Simulation summary

crystal; symmetry; theory; remark; formation energy [eV/atom]; experiment
tetragonal RhSrZn; P4/nmm, #129; HSE06; doubtful: it includes the strain energy of another functional's geometry; -0.38; -
AlB2-type vanadium diboride; P6/mmm, #191; WC; doubtful: it includes the strain energy of another functional's geometry; -0.81; formation enthalpy = -212 kJ/mol, or -0.733 eV per atom (at 298 K, by solute-solvent drop calorimetry)
rhombohedral BaCaO₆Ti₂; R3, #146; PBEsol; -; -3.14; -
tetragonal As₃Ga₅P₂; I4̄m2, #119; PBEsol+D3(BJ); -; -0.31; -
cubic Co₃S₄V; P4̄3m, #215; BEEF-vdW; -; -0.54; -
tetragonal Hf₂InMo; P4/mmm, #123; PBEsol; -; -0.24; -
rhombohedral C₄TaTiV₂; R3m, #160; HSE06; -; -0.71; -
orthorhombic SiTi₅; Cmmm, #65; PET-OMAD-S (machine-learned potential); -; -0.31; -